Calculated properties

1. anatase (titanium(IV) oxide): r2SCAN net spin moment 0.0 μB/atom
2. Cu16Cd7GeSi8Se24S8 (space group No. 8): r2SCANh V/N 22 Å³/atom
3. BaZnPF(201) slab (space group No. 129): r2SCAN surface energy σ 0.7 J/m2
4. SmMg2Si2 (space group P4/mmm): r2SCAN mean formation energy of a set of vacancies 1.22 eV
5. NbNi2Ir (space group Cmcm), (010) surface, no spin: r2SCAN surface energy σ 2.5 J/m2
6. BaMgTe2O7 (space group Ama2): HSE06+D3 V/N 14 Å³/atom; vs observed: volume 14.04 Å³/atom (296 K, diffraction)
7. intermetallic LiRhBi2 (space group No. 164): r2SCAN E_f -0.3 eV per atom
8. Sc35CuSb18P18 (space group No. 156): r2SCAN incompressibility 82 GPa
9. Hf3Pd3Al2 (space group P63/mcm), (0001) surface: r2SCAN electron work function 4.4 eV
10. CuAlSeS (space group No. 24): HSE06 calculated smallest direct gap 2.63 eV, calculated Eg^SOC 2.61 eV
11. omega-zirconium(11-21) slab: r2SCAN surface energy σ 1.9 J/m2; vs observed: Zr (α (hcp), P63/mmc): mean surface energy 1.9 J/m²
12. Na4Ge2Se5 (space group No. 2): DD-r2SCANH with spin-orbit coupling bandgap difference (lowest direct − fundamental, DD-r2SCANH) 0.04 eV
13. Ga2SiSe (space group No. 122), interstitial hydrogen atom (H_i): r2SCAN, against HSE06's band edges donor depth below Ec 0.71 eV, depth of the deepest CTL from the closest band edge 0.71 eV, acceptor ionization energy ΔEA from the valence band edge 1.05 eV, H⁺ interstitial formation energy at the valence band edge 0.78 eV
14. HgZn4Se4S (space group Imm2), (152) surface: r2SCAN surface energy σ 0.4 J/m2
15. Nb9O21(AsO4) (space group No. 5): r2SCAN+rVV10 calculated VBM–CBM gap 2.7 eV
16. Ag2MgGeO4 (space group No. 82): r2SCAN+rVV10 V/N 14 Å³/atom